DFT results

| formula | symmetry | expt. | theory | result |
|---|---|---|---|---|
| AtO3H | P212121, no. 19 | - | r²SCAN+D4 | computed band gap 3.15 eV |
| Na6BiTeF | I4mm, no. 107 | - | r²SCAN | density 3.79 g/cm³; cohesive energy 2.53 eV/atom |
| Pb3SnSe3I2 | R3m, no. 160 | - | r²SCAN+rVV10 | volume 32.6 Å³/atom |
| Cs2Sn2O3 | R-3m, no. 166 | - | LDA | computed band gap 0.69 eV |
| Nb4Mo11 | I4/m, no. 87 | - | r²SCAN | net moment 0.00 μB/atom |
| LiSnP | R3m, no. 160 | - | r²SCAN | energy of formation -0.38 eV/atom |
| Ti2GaN MAX phase | - | - | r²SCAN | energy of formation -1.33 eV/atom |
| half-Heusler ZrNiSn | F-43m | volume = 18.91 Å³/atom (diffraction) | r²SCAN | volume 19.1 Å³/atom |
| Tl3TaS4 | I-43m | - | HSE | net moment 0.00 μB/atom |
| L10 FeNi | - | - | r²SCAN | energy of formation -0.10 eV/atom |
| Pb2MgReO6 | Fm-3m, no. 225 | - | r²SCAN | width of the clear window above the lowest plasmon 1.95 eV; width of the hyperbolic range of photon energy 0.00 eV; chroma C* 10; lightness L* 53; redness a* 0.00; yellowness b* -10 |
| Li2TiN2 | P-3m1, no. 164 | - | optB86b-vdW | net moment 0.00 μB/atom |